Computed values

When Pb4MgSnTe6 (space group P-3m1, trigonal) is calculated with MACE-MPA-0 (machine-learned potential), the minimum optical phonon frequency ω_min at the Γ point (imaginary modes negative) is 24.50 cm⁻¹.

When Ba2TiSnO6 (space group P4/mmm, tetragonal) ((001) plane strained biaxially by +1.6%) is calculated with DFT-r2SCAN, the strain energy per atom is 6.592 meV atom⁻¹ and the mean biaxial stress (tension positive) is 4.988 GPa.

When MgZnO2 (space group R-3m, rhombohedral) ((0001) plane strained biaxially by -1%) is calculated with MACE-MPA-0 (machine-learned potential), the strain energy per atom is 2.093 meV atom⁻¹ and the mean biaxial stress (tension positive) is -3.454 GPa.

We ran DFT-r2SCAN on a nanosheet of CrTaTe4 and found that its work function φ is 4.61 eV.

When Pb3Mg2S3Se2 (space group R3m, rhombohedral) is calculated with PET-OMat-S (machine-learned potential), the elastic modulus C44 is 38.22 GPa.

We ran DFT (LDA) on rutile-type silica and found that its atomic volume is 7.7 Å3/atom. As measured, SiO2 (P42/mnm) has a volume of 7.76 Å³/atom (diffraction).

We ran PET-OMAD-S (machine-learned potential) on CSi9 (space group R3m, rhombohedral) and found that its elastic modulus C44 is 48.05 GPa, its Poisson's ratio (Hill) is 0.269, its theoretical Vickers hardness (H_v, empirical model) is 8.022 GPa, its polycrystalline longitudinal sound velocity is 8.291 km s⁻¹, its v_t (polycrystal) is 4.662 km s⁻¹ and its θ_D^el is 589.4 K.

We ran GW (G₀W₀@PBE) on bismuth tellurochloride (BiTeCl) (space group P63mc, hexagonal) ((0001) plane strained biaxially by +3%) and found that its calculated direct gap E_g,dir is 1.463 eV. As measured, unstrained BiTeCl (polar hexagonal layered, P63mc) has a band gap of 0.7 eV (optical spectroscopy).

When ScIn2N3 (space group P3m1, trigonal) is calculated with DFT-r2SCAN (remark: doubtful), the harmonic average of the effective mass of holes over crystal directions is 0.737 m0.

When SbVTe4 (space group P-6m2, hexagonal) is calculated with DFT-r2SCAN (remark: doubtful: it includes the strain energy of another functional's geometry), the ΔH_f is -0.07 eV per atom.

When Sr2RuSnO6 (space group I4/m, tetragonal) (pressure: 10 GPa) is calculated with optB88-vdW, the DOS within ~0.2 eV of E_F is 0.503 states/eV per atom, the DOS spin polarization near E_F is -99.53 % and the largest on-site spin moment is 1.366 μB.

When ThIr5 (space group P6/mmm, hexagonal) is calculated with DFT-r2SCAN (remark: without LO-TO splitting), the highest-frequency Γ mode without LO–TO splitting is 209 cm⁻¹.

We ran BLYP on GeSiO4 (space group Cc, monoclinic) ((100) plane strained biaxially by +2%) (remark: doubtful) and found that its harmonic average of the effective mass of holes over crystal directions is 8.876 m0.

We ran DFT-PBE on FeNi2 (space group I4/mmm, tetragonal) and found that its DOS within ~0.2 eV of E_F is 0.822 states/eV per atom, its Fermi-surface average of v_F is 3.660 10⁵ m/s, its DOS spin polarization near E_F is -58.84 % and its largest on-site spin moment is 2.645 μB.

When zincblende SnGe is calculated with DFT-PBEsol, the lattice parameter along the a axis is 6.113 angstrom, the mass per unit volume is 5.563 g/cm^3 and the mean nearest-neighbour distance is 2.647 angstrom.

When cubic tungsten trioxide ((001) plane strained biaxially by +0.5%) is calculated with DFT-PBEsol, the atomic volume is 13.9 Å3/atom. Experiment gives unstrained WO3 (P21/c) a volume of 13.22 Å³/atom (diffraction).

When Sr4HgCdGe2 (space group R-3m, rhombohedral) (-3% biaxial strain parallel to (11-20), zero out-of-plane strain) is calculated with DFT-PBEsol, the strain energy per atom is 16.51 meV atom⁻¹ and the mean biaxial stress (tension positive) is -3.230 GPa.

When Sr2TiSnO6 (space group P4/mmm, tetragonal) (pressure: 3 GPa) is calculated with DFT-PBE, the calculated direct gap E_g,dir is 3.162 eV.

When zinc-blende AlP (space group F-43m) is calculated with HSE06@PBE, the calculated electronic band gap is 2.31 eV. Experimentally, it has a band gap of 2.5 eV (300 K).

We ran DFT-PBEsol on Fe2IrPtNi4 (space group Pmm2) and found that its ΔH_f is -0.07 eV per atom.

When Ba2ZnBi2 (space group Ibam, orthorhombic) ((010) plane strained biaxially by +1.5%) is calculated with PBEsol+D3(BJ), the atomic volume is 35.5 Å3/atom. In experiments on unstrained Ba2ZnBi2 (Ibam), the volume is 36.96 Å³/atom (200 K, diffraction).

When Hg3Sb2P4 (space group P-43m, cubic) is calculated with MACE-MPA-0 (machine-learned potential), the ΔH_f is 0.34 eV per atom.

We ran DFT-r2SCAN on Ge2SiN4 (space group Fd-3m, cubic) and found that its bulk modulus B_0 is 275 GPa.

When ZrTi2PdSi4 (space group Pm, monoclinic) (uniaxial [010] strain of +3%, laterally clamped) is calculated with DFT-PBEsol (remark: doubtful: the average over energy may be far from the value at the Fermi level itself, and can even change the other way), the DOS within ~0.2 eV of E_F is 0.583 states/eV per atom.

We ran DFT-PBEsol on cristobalite-type boron phosphate (space group I-4, tetragonal) and found that its bulk modulus B_0 is 65 GPa. Measurements on it find a bulk modulus of 56 GPa (powder, high-pressure X-ray diffraction).

We ran DFT-PBE on InGa3N3Sb (space group Pmm2) and found that its mass per unit volume is 6.306 g/cm^3, its mean nearest-neighbour distance is 2.134 angstrom, its lattice parameter along the a axis is 3.286 angstrom, its length of lattice vector b is 7.865 angstrom, its c lattice constant is 4.969 angstrom and its N-site bond length averaged over the 4 nearest neighbours is 2.070 angstrom.

We ran PET-OMat-S (machine-learned potential) on SnTiWTe6 (space group Cm, monoclinic) and found that its isotropic shear modulus μ (Hill approximation) is 10.97 GPa, its modulus of elasticity (Hill average) is 26.93 GPa, its Poisson's ratio (Hill) is 0.227, its polycrystalline longitudinal sound velocity is 2.098 km s⁻¹, its v_t (polycrystal) is 1.246 km s⁻¹ and its θ_D^el is 133.5 K.

When hafnium disulfide (HfS2) (space group Fd-3m, cubic) is calculated with DFT-r2SCAN, the bulk modulus B_0 is 49 GPa. Experiment gives HfS2 (P-3m1) a bulk modulus of 31.9 GPa.

We ran DFT-HSE06 on MgSe2 (space group P63/mmc, hexagonal) and found that its calculated direct gap E_g,dir is 0.856 eV.

We ran r2SCAN+D4 on InGaSe2 (space group P-6m2, hexagonal) and found that its calculated electronic band gap is 0.83 eV.

We ran DFT-PBEsol on triiron silicide (Fe3Si) (space group Pm-3n, cubic) and found that its elastic modulus C44 is 80.08 GPa, its largest on-site spin moment is 2.032 μB, its Poisson's ratio (Hill) is 0.280, its polycrystalline longitudinal sound velocity is 6.754 km s⁻¹, its v_t (polycrystal) is 3.732 km s⁻¹ and its θ_D^el is 557.5 K. Experimentally, Fe3Si (DO3 ordered, Fm-3m) has an ordered moment of 1.35 μB (for Fe, polarized neutron diffraction). Experimentally, Fe3Si (Fm-3m) has a Debye temperature of 477 K.

We ran MACE-MPA-0 (machine-learned potential) on CsBe2BO3F2 (space group R32, rhombohedral) and found that its atomic volume is 14.5 Å3/atom. Experimentally, it has a volume of 13.58 Å³/atom (293 K, diffraction).